[HSE06 hybrid DFT] CdS6Zn5 (P-4m2, tetragonal): calculated Eg^dir = 3.003 eV
[WC] LuNaPo2 (R-3m, rhombohedral), +2.4% uniaxial deformation along [11-20]: calculated Eg^dir = 1.139 eV
[HSE06 hybrid DFT] Mg2Pb2S3Se (R3m, rhombohedral): calculated Eg^dir = 1.972 eV
[r2SCAN+D3(BJ)] Hf2S2Se4Zr (P3m1, trigonal): calculated Eg^dir = 1.254 eV
[DFT (PBEsol)] LiCu3TiTe4 (P-43m): calculated Eg^dir = 1.350 eV
[B3PW91] AlAs2In5Sb4 (P3m1, trigonal), +1% (0001) biaxial strain: calculated Eg^dir = 0.429 eV
[HSE06 hybrid DFT] Ga2PoS4 (I4/m, tetragonal), +1.2% (001) biaxial strain: calculated Eg^dir = 2.837 eV
[revPBE0] GaNOZn (Pmc2_1, orthorhombic): calculated Eg^dir = 3.376 eV
[rVV10] δ-GaSe (P6_3mc, hexagonal), -2% uniaxial deformation along [11-20]: calculated Eg^dir = 0.498 eV [experiment: GaSe (P63mc): band gap = 3.5 eV (film, 1 layer, 77 K, scanning tunnelling spectroscopy)]
[r2SCAN+D3(BJ)-ATM+SOC] InAl4P4Sb (R3m), +1.5% uniaxial strain along [11-20]: calculated Eg^dir = 0.905 eV
[HSE06 hybrid DFT] FeGa3 (P42/mnm): calculated Eg^dir = 1.581 eV
[r2SCANh] Mg4TaNbN6 (Cm), +0.8% biaxial strain in the (100) plane: calculated Eg^dir = 4.041 eV
[DFT (PBEsol)] Ge3N8SiSn2 (R3m, rhombohedral): calculated Eg^dir = 1.515 eV
[DFT-LDA] Ru3Sb2Ti2 (R3m, rhombohedral): calculated Eg^dir = 0.864 eV
[r2SCANh] wurtzite AlN (P63mc), +4.5% shear strain between [1-100] and [11-20]: calculated Eg^dir = 5.630 eV [experiment: unstrained AlN (P63mc): band gap = 6.1 eV (direct)]
[vdW-DF3-opt2] TeZn: calculated Eg^dir = 1.101 eV [experiment: band gap = 2.2 eV (approximate)]
[rVV10] AuPS2 (Pm, monoclinic), biaxially strained by +2% in the (100) plane, cell otherwise fixed: calculated Eg^dir = 0.520 eV
[SCAN] AsBePSn (I2_12_12_1, orthorhombic): calculated Eg^dir = 1.182 eV
[HSE06 hybrid DFT] Mg6O7Zn (I4/mmm, tetragonal), +2.4% (110) biaxial strain: calculated Eg^dir = 5.178 eV
[HSE06 hybrid DFT] Lu2S3 (R-3, rhombohedral): calculated Eg^dir = 3.727 eV
[r2SCAN meta-GGA] AgAsF6Rb2 (Fm-3m, cubic): calculated Eg^dir = 3.574 eV
[HISS] Al2As3B3Sb2 (Imm2, orthorhombic) (remark: doubtful): calculated Eg^dir = 0.406 eV
[TASK] AlIn2N3 (P-3m1, trigonal), +1.6% (0001) biaxial strain: calculated Eg^dir = 2.037 eV
[PBEsol0] CdO6Sr5 (C2/m, monoclinic): calculated Eg^dir = 4.787 eV